Simulation summary

[DFT-PBEsol] Ga₂Zn₂Mg₂Sr in R3̄m, no. 166 (remark: without LO-TO splitting): top optical phonon = 248 cm⁻¹
[DFT-PBEsol] rocksalt CdS, +3% uniaxial deformation along [001] (remark: without LO-TO splitting): top optical phonon = 161 cm⁻¹ [measured: CdS (F-43m): highest zone-centre phonon = 246 cm⁻¹ (film, 4.1 nm, 100 K, in situ resonant Raman)]